GGA-PBEsol predicts that YScTa2O8 (P2) (+1.5% biaxial strain parallel to (010)) has a volume of 12 Å³ per atom.

PET-MAD-S 1.6 (machine-learned potential) predicts that rock-salt SrS (Fm-3m) (+2.4% biaxial strain in the (110) plane) has a volume of 29 Å³ per atom. Experiment gives unstrained SrS (Fm-3m) a volume of 27.14 Å³/atom (diffraction).

MACE-MPA-0 (machine-learned potential) predicts that Al2TaNbO8 (Cm) (+2% biaxial strain in the (010) plane) has a volume of 13 Å³ per atom.

GGA-PBE gives V3Ag3B (Fd-3m) a volume of 15 Å³ per atom.

SevenNet-0 (machine-learned potential) predicts that MnFe2Ni9 (P-3m1) (+0.75% uniaxial strain along [1-100]) has a volume of 11 Å³ per atom.

GGA-PBEsol gives Pd4SiGe (P-6m2) a volume of 14 Å³ per atom.

Stillinger-Weber (force field) gives ZnCd5Te6 (P31m) a volume of 33 Å³ per atom.

PBE+D3(BJ) gives wurtzite InAs (P63mc) a volume of 29 Å³ per atom. In experiments on InAs (F-43m), the volume is 27.79 Å³/atom (diffraction).